First-principles data

Crystal, Symmetry, System, experimental value, Functional, Atomic volume [Å³ per atom]
tetragonal Ge2SeTe, "P4/mmm, no. 123", pressurized to 1.5 GPa, -, PET-MAD-S 1.6 (machine-learned potential), 24.0
monoclinic Ta-W-Mo compound TaWMo2, "P2/m, no. 10", (001)-plane biaxial strain: +1%, -, DFT (PBE), 16.6
rhombohedral sodium titanium molybdenum oxide (Na2TiMoO6), "R3, no. 146", (0001)-plane biaxial strain: +1.5%, -, DFT-LDA, 11.1
tetragonal Ge2ZnO3, "P4mm, no. 99", -, -, rev-vdW-DF2, 15.0
cubic zirconium(IV) oxide, "Fm-3m, no. 225", -, volume = 10.99 Å³/atom (diffraction), DFT (PBEsol), 10.9
orthorhombic Cd2SbTaAs4, "Pmm2, no. 25", -, -, DFT (PBEsol), 27.7
trigonal InScGeS, "P3m1, no. 156", -, -, PBE+D3(BJ), 24.4
rhombohedral Ru4GeSi3, "R3, no. 146", -, -, r2SCAN meta-GGA, 13.4